Calculated properties

Within rev-vdW-DF2, SnBiO2Cl (space group I4mm) is found to have a cell volume per atom of 18.9 Å³ per atom.

Within MACE-MPA-0 (machine-learned potential), PbGe3O8 (space group R-3) is found to have a cell volume per atom of 10.1 Å³ per atom.

Within PET-OMat-S (machine-learned potential), Au<sub>2</sub>CoCuSn<sub>2</sub> (space group No. 71) (uniaxial strain ∥ [100]: -1.5%) (remark: not the ground state) is found to have a cell volume per atom of 18.1 Å³ per atom.

Within DFT-r2SCAN, CN<sub>4</sub>Ta<sub>2</sub>Ti<sub>3</sub> (space group No. 187) (remark: doubtful) is found to have a cell volume per atom of 10.4 Å³ per atom.

La5Si2O12 (space group C2/m) was studied in HSEsol, where its cell volume per atom equals 14.0 Å³ per atom.

wurtzite-stannite Cu<sub>2</sub>HgS<sub>4</sub>Si was studied in HISS, where its cell volume per atom equals 19.3 Å³ per atom.

Within DFT-r2SCAN, Hf<sub>4</sub>SSe (space group No. 38) is found to have a cell volume per atom of 20.1 Å³ per atom.

Al3PSb2 (space group P3m1) (+1.6% uniaxial strain along [0001]) was studied in DFT-PBEsol, where its cell volume per atom equals 26.4 Å³ per atom.

GeLiP (space group No. 160) was studied in DFT-HSE06, where its cell volume per atom equals 23.0 Å³ per atom.

K2CaH3F (space group Immm) (-0.5% biaxial strain in the (001) plane) was studied in DFT-PBEsol, where its cell volume per atom equals 18.8 Å³ per atom.

AsTe<sub>2</sub> (space group No. 164) was studied in DFT-r2SCAN, where its cell volume per atom equals 28.0 Å³ per atom.

2H-niobium(IV) selenide (space group No. 194) was studied in HSE06+D3(BJ), where its cell volume per atom equals 20.5 Å³ per atom. In experiments on it, the volume is 21.44 Å³/atom (diffraction).